As measured, MgB2 (P6/mmm) has a formation enthalpy of -51.5 kJ/mol (calorimetry).
Q: What does HSEsol give for hexagonal magnesium diboride?
A: The formation energy from the elements is -0.13 eV atom⁻¹.

Task: estimate the BEEF-vdW result for YVO4 in I41/amd.
Answer: formation energy from the elements -3.08 eV atom⁻¹

Task: estimate the r²SCAN result for KIn(TeO3)2 in Pnma.
Answer: formation energy from the elements -1.49 eV atom⁻¹

Q: What does GGA-PBEsol give for defect chalcopyrite ZnGa2Se4 in I-4?
A: The formation energy from the elements is -0.62 eV atom⁻¹.

As measured, LaMg (Pm-3m) has a formation enthalpy of -5.7 kcal/mol (298 K).
Q: What does r2SCAN+D3 give for B2 LaMg?
A: The formation energy from the elements is -0.12 eV atom⁻¹.

Task: estimate the rVV10 result for tetragonal CsAuBr3 perovskite.
Answer: formation energy from the elements -0.91 eV atom⁻¹

Q: What does PBE+D3 give for cubic Li$_{2}$Pt$_{3}$B in P4$_{3}$32?
A: The formation energy from the elements is -0.58 eV atom⁻¹.

Q: What does HSE06+D3 give for orthorhombic ScSI in Pmmn (remark: it relaxed far from the starting structure)?
A: The formation energy from the elements is -1.87 eV atom⁻¹.

Task: estimate the OFR2 result for LuNiC2 in Amm2.
Answer: formation energy from the elements -0.43 eV atom⁻¹

In the lab, KBO2 (R-3c) shows a formation enthalpy of -981.6 kJ/mol (298.15 K).
Q: What does r2SCAN+D3 give for rhombohedral KBO$_{2}$ (potassium metaborate) in R$\bar{3}$c?
A: The formation energy from the elements is -2.50 eV atom⁻¹.

Task: estimate the r2SCAN0 result for trigonal TlAgSe$_{2}$ in P$\bar{3}$1m (remark: it relaxed far from the starting structure).
Answer: formation energy from the elements 0.08 eV atom⁻¹

Q: What does GGA-PBEsol give for orthorhombic Cs$_{2}$Sb in Pnma?
A: The formation energy from the elements is -0.45 eV atom⁻¹.